Calculated properties

compound & space group & system & functional & remark & result & measured \\
\hline
rock-salt ScS & Fm-3m & - & DFT (LDA) & doubtful: it includes the strain energy of another functional's geometry & E$_{form}$ -2.14 eV/atom & formation enthalpy -413 kJ/mol, or -2.14 eV/atom (powder, 298 K, mass-loss Knudsen effusion) \\
vanadium nitride & #186 & (11$\bar{2}$0) facet, 7.4 Å slab & BLYP & - & calculated energy gap 0.00 eV & bulk VN (NaCl type, Fm-3m): band gap 0 eV (a metal, no gap) \\
gallium & #166 & - & DFT-r2SCAN & - & cell length a 6.997 Å; cell length c 18.38 Å; ρ 5.349 g/cm3; avg. NN distance r$_{NN}$ 2.518 Å; minimum distance between any two atoms 2.409 Å & Ga (Cmce): density 5.9 g/cm³ (298 K, rounded value) \\
Hf$_{3}$TiC$_{2}$N$_{2}$ & #160 & - & DFT-PBEsol & - & E$_{form}$ -1.52 eV/atom & - \\